## ScInAlN3 (11-20) (P3m1, no. 156), 6.2 Å thick film
DFT-PBE results
electron affinity χ: 3.88 eV

## GeSb2Se2Te2 (R3m, no. 160)
HSE06@PBE results
computed width of the largest electronic gap close to EF: 0.669 eV
computed energy separation between the highest filled and lowest empty states: 0.669 eV

## tetragonal PbTiO3 (P4mm, no. 99), gallium atom occupying a lead lattice site (GaPb), 25% Ga doping
DFT-HSE06 results
computed energy separation between the highest filled and lowest empty states: 1.301 eV
total magnetic moment per cell: 1 μ_B
largest on-site spin moment: 0.412 μ_B

## sodalite-type MgO, neutral oxygen-site vacancy (VO), 24-atom host supercell, Mg-rich regime
MACE-MPA-0 (machine-learned potential) results
formation energy E_f: 0.89 eV

## FePtGa2 (110) (P4/mmm, no. 123), 8.4 Å thick film
DFT-PBEsol results
remark: doubtful
work function φ: 4.96 eV

## 9R Li (R-3m), (11-20) surface, 7.7 Å film
DFT-PBEsol results
density of states within about 0.4 eV of the Fermi energy: 0.520 states/eV per atom

## B2 RuAl (110) (Pm-3m, no. 221), 8.4 Å thick film
DFT-r2SCAN results
mean nearest-neighbor separation: 2.572 Å
vertical distance between the film's topmost and bottommost nuclei: 6.320 Å
separation of the closest pair of atoms: 2.571 Å

## ZrSeTe (P-3m1), sheet, 2 layers
PBE+D2 results
density of states within about 0.2 eV of the Fermi energy: 0.243 states/eV per atom

## TaNb2N3, (10-10) film, about 7 Å thick ({11-20} on the underlying hexagonal axes)
DFT-PBEsol results
work function φ: 4.22 eV

## Cd6S3SeTe2 (P3m1, no. 156)
DFT-PBEsol results
lattice constant a: 4.307 Å
lattice parameter c: 21.15 Å

## ordered Sn0.2Ge0.1Si0.7 (Cm, no. 8)
DFT-r2SCAN results
computed width of the largest electronic gap close to EF: 0.500 eV
computed energy separation between the highest filled and lowest empty states: 0.500 eV

## InSb (Pmmn, no. 59)
DFT (LDA) results
remark: doubtful
volume per atom: 27.0 A^3/atom
measured: InSb (F-43m): volume = 33.98 Å³/atom (diffraction)

## Sc3GaBAl3N8 (Pm)
DFT-PBEsol results
CBM effective mass: 0.32 m_e

## PtCuAl4 (100) (I422, no. 97), 12.3 Å thick film
SevenNet-0 (machine-learned potential) results
γ_surf: 1.04 J m-2

## ordered AlP0.375As0.625 (Pm, no. 6)
DFT-r2SCAN results
lattice constant a: 6.856 Å
lattice parameter b: 3.959 Å
lattice parameter c: 13.13 Å

## MnBiSbTe4 (R3m, no. 160), atomically thin sheet, 2 monolayers
DFT (LDA) results
cleavage energy: 0.27 J m-2

## Pb2SO5 (C2/m), In substituting for Pb (5-fold site), 25% In
mBJ results
total magnetic moment per cell: 1 μ_B
largest on-site spin moment: 0.576 μ_B

## Tl2O (R-3m), sheet, 1 layer
PBEsol+D3(BJ) results
computed energy band gap: 0.85 eV

## ordered Sn0.3Si0.7 (I-4m2, no. 119)
SCAN results
density of states within about 0.4 eV of the Fermi energy: 0.118 states/eV per atom

## berndtite (SnS2) (P-3m1, no. 164), atomically thin sheet, 2 monolayers
r2SCAN+D3(BJ) results
remark: doubtful: it includes the strain energy of another functional's geometry
cleavage energy: 0.29 J m-2

## Ge2Si (P-1, no. 2), boron atom occupying a germanium lattice site (BGe) (site 3 of 4), 1 out of 16
optB88-vdW results
remark: doubtful
energy of substitution: 0.88 eV

## Ga6SeS5, atomically thin sheet
PBE+D3(BJ) results
remark: doubtful
electron affinity χ: 3.72 eV

## α-Ga2O3 (R-3c), (0001) surface, 6.7 Å film
DFT (LDA) results
remark: doubtful: it includes the strain energy of another functional's geometry
γ_surf: 1.16 J m-2

## PbSiC2 (R3m), (11-20) surface, 3.4 Å film
DFT-PBE results
mean nearest-neighbor separation: 1.884 Å
vertical distance between the film's topmost and bottommost nuclei: 1.887 Å
separation of the closest pair of atoms: 1.764 Å